Mg<sub>4</sub>P<sub>2</sub>ClI in R-3m was studied in r2SCAN, where its CBM effective mass equals 0.33 m0.
Within SCAN, RhAgPtAl<sub>5</sub> in P3m1 (remark: doubtful: it includes the strain energy of another functional's geometry) is found to have a formation enthalpy of -0.70 eV per atom.
Within PBEsol, YMn₂C₂ in I4/mmm, no. 139 is found to have a formation enthalpy of -0.31 eV per atom.
CsK<sub>2</sub>TlCl<sub>4</sub> in P2/m ((010) plane strained biaxially by +1.5%, remaining dimensions unchanged) was studied in PBEsol0, where its calculated direct band gap equals 5.688 eV and its median optical excitation energy equals 10.75 eV.
Within MS-PBEl, HfPd2In in P4/mmm (-0.75% uniaxial strain along [100]) is found to have an electronic density of states near the Fermi level (within about 0.2 eV) of 0.475 states/eV per atom, a mean Fermi velocity ⟨v<sub>F</sub>⟩ of 4.400 10⁵ m/s, an E(ε) − E(0) of 0.264 meV per atom and a uniaxial stress (tension positive) of -0.500 GPa.
MnPtNiIn in F-43m (at a pressure of 4 GPa) was studied in r2SCAN, where its total magnetic moment per atom equals 1.14 Bohr magnetons per atom.
Within r2SCAN, InAlPAs in Pmm2 is found to have a formation enthalpy of -0.51 eV per atom.
Within PET-OMat-S (machine-learned potential), Ni<sub>3</sub>Cu<sub>3</sub>Sn<sub>2</sub> in Pmmm is found to have a Voigt–Reuss–Hill shear modulus of 40.93 GPa, an E<sub>VRH</sub> of 111.6 GPa, a ν (Hill average) of 0.363, a longitudinal sound velocity v<sub>l</sub> (polycrystalline) of 4.539 km/s, a S-wave velocity of the polycrystalline material of 2.104 km/s and a Debye temperature from elastic constants of 295.9 K.
LuHI<sub>2</sub> in P6<sub>3</sub>/mmc (uniaxial strain ∥ [11-20]: -0.8%) was studied in PET-MAD-S 1.6+D3(BJ) (machine-learned potential), where its V/N equals 24.7 Å³/atom.
Zr<sub>4</sub>IrZn<sub>3</sub> in Pmmm was studied in PBEsol, where its bulk modulus equals 132 GPa.
Within PET-OMat-S (machine-learned potential), Zn<sub>4</sub>MnSe<sub>4</sub>Te in I-4 is found to have a formation enthalpy of -0.60 eV per atom.
Within r2SCAN, Ba<sub>3</sub>ZnSe<sub>4</sub> in R-3c (+1.6% uniaxial deformation along [0001], cell otherwise fixed) is found to have a median optical excitation energy of 5.884 eV, an E(ε) − E(0) of 1.462 meV per atom and a uniaxial stress (tension positive) of 0.959 GPa.
ZrAuIn in P-42m was studied in HSE06, where its calculated E<sub>gap</sub> equals 0.00 eV.
AgCuCd<sub>4</sub> in C2/m was studied in PBEsol (remark: without LO-TO splitting), where its top zone-centre optical mode equals 171 1/cm.
Pd<sub>7</sub>Cu<sub>2</sub> in C2/m was studied in EAM (force field), where its Voigt–Reuss–Hill shear modulus equals 49.59 GPa, its E<sub>VRH</sub> equals 136.3 GPa, its ν (Hill average) equals 0.374, its longitudinal sound velocity v<sub>l</sub> (polycrystalline) equals 4.661 km/s, its S-wave velocity of the polycrystalline material equals 2.091 km/s and its Debye temperature from elastic constants equals 290.1 K.
Within SevenNet-0 (machine-learned potential), TaCu<sub>5</sub>Au<sub>4</sub> in C2/m is found to have a lowest zone-center optical phonon frequency (negative if imaginary) of 42.03 1/cm.
Within TPSS, RbBrF in I4/mmm is found to have a calculated direct band gap of 2.708 eV.
CaTiSiGeO<sub>7</sub> in P1 was studied in rigid-ion Morse (force field), where its lowest zone-center optical phonon frequency (negative if imaginary) equals 128.5 1/cm.
Sr<sub>2</sub>MgS<sub>3</sub> in P-3m1 was studied in HSE06+BSE, where its refractive index at 589 nm including excitonic effects equals 2.428.
Measurements on KPF6 (Pa-3) find a volume of 14.32 Å³/atom (diffraction). KPF6 in R-3 was studied in PBEsol, where its V/N equals 13.6 Å³/atom.
TiCoPtZn in F-43m (on the lattice of TiCoNiZn) was studied in r2SCAN, where its Debye temperature from elastic constants equals 407.9 K.
Within HSE06, Ni<sub>2</sub>CuIn in Fm-3m is found to have a formation enthalpy of -0.08 eV per atom.
Within PET-OMat-S (machine-learned potential), monoclinic ordered Cu₂GeTe₀.₅S₀.₅Se₂ in Cm, no. 8 (-3% biaxial strain parallel to (010), zero out-of-plane strain) is found to have an E(ε) − E(0) of 18.15 meV per atom and an avg. in-plane stress (+ = tension) of -4.579 GPa.
Within HSE06, NaAs<sub>3</sub>O<sub>4</sub>I<sub>2</sub> in Amm2 (at a pressure of 2 GPa) is found to have a maximum distance from O to its first-shell neighbors of 2.062 angstrom and a change in cell volume of -5.240 %.